Calculated properties

[DFT-r2SCAN] Ta2CN (space group #123): unscreened plasma energy of the conduction electrons = 9.32 eV, minimum unscreened plasma energy over polarizations = 9.20 eV, −ε_1/ε_2 at 633 nm = 2.7, α_s (opaque sample) = 16 %, visible light transmission (VLT) through a 10 nm film = 36 %, bandwidth of hyperbolic dispersion = 0.00 eV
[r²SCAN+rVV10] AuSn4Te5 (space group #139): computed electronic band gap = 0.00 eV
[DFT-r2SCAN] potassium hydride (space group #225): modulus of elasticity in shear = 11.2 GPa, Young's modulus of elasticity = 26.7 GPa, Poisson's ratio (μ) = 0.19, calculated density = 1.47 g/cm3, inverse volume compressibility = 14.5 GPa, A_U = 0.12; vs measured: density 1.43 g/cm³ (rock salt, X-ray density), bulk modulus 15.6 GPa (powder, high-pressure X-ray diffraction)
[DFT-r2SCAN] Ba3AlHO4 (space group #62): m_e* = 2.10 m0
[DFT-r2SCAN] VCrIr6 (space group P-6m2): modulus of elasticity in shear = 191 GPa, Young's modulus of elasticity = 479 GPa, Poisson's ratio (μ) = 0.26, calculated density = 19 g/cm3, inverse volume compressibility = 328 GPa, A_U = 0.15
[DFT-HSE06] Ba2MgBiSb (space group #36): computed electronic band gap = 1.19 eV
[DFT-r2SCAN] BaPdRhO6 (space group #149): effective mass of electrons in the (001) plane = 9.3 m0
[DFT-r2SCAN] paratellurite (tellurium dioxide): n(Te 5s) per atom summed over filled states = 1.4, centroid of the occupied Te 5s PDOS (E_VBM = 0) = -8.04 eV, n(Te 5p) per atom summed over filled states = 1.8, centroid of the occupied Te 5p PDOS (E_VBM = 0) = -4.44 eV, n(O 2p) per atom summed over filled states = 5.0, centroid of the occupied O 2p PDOS (E_VBM = 0) = -2.83 eV
[DFT-r2SCAN] Ba2NpN3 (space group #67): computed electronic band gap = 0.45 eV
[DFT-r2SCAN] TmPd2In (space group Fm-3m): unscreened plasma energy of the conduction electrons = 6.18 eV, energy of the lowest plasmon mode = 12.29 eV, −ε_1/ε_2 at 633 nm = 1.7, α_s (opaque sample) = 32 %, visible light transmission (VLT) through a 10 nm film = 58 %, average interband ε₂ between 800 and 2500 nm = 29
[DFT-r2SCAN] La3Cu2S6 (space group I4/mmm): mean atoms-in-molecules (AIM) charge on La = 1.94 e, mean atoms-in-molecules (AIM) charge on Cu = 0.60 e, mean atoms-in-molecules (AIM) charge on S = -1.17 e
[DFT-r2SCAN] Rb2Pd3US6 (space group #69): elastic stiffness C11 = 62.1 GPa, elastic stiffness C12 = 13.2 GPa, elastic stiffness C13 = 39.4 GPa, elastic stiffness C22 = 33.9 GPa, elastic stiffness C23 = 14.9 GPa, elastic stiffness C33 = 60.1 GPa
[r²SCAN+rVV10] C6H12PON3 (space group #160): m_h* (ab plane) = 2.3 m0, m_h* (∥ c) = 3.4 m0
[DFT-r2SCAN] La2Rh3ZnGa4 (space group #115): minimum rhodium–gallium bond distance d_min = 2.52 Å, minimum zinc–gallium bond distance d_min = 2.53 Å, minimum lanthanum–gallium bond distance d_min = 3.28 Å
[DFT-r2SCAN] LiTaRuSi (space group #216): energy separation between the two highest valence bands = 0.00 eV
[DFT-r2SCAN] BaMgAu4Zn2 (space group #166): minimum magnesium–gold bond distance d_min = 2.67 Å, minimum gold–zinc bond distance d_min = 2.71 Å, minimum barium–gold bond distance d_min = 3.36 Å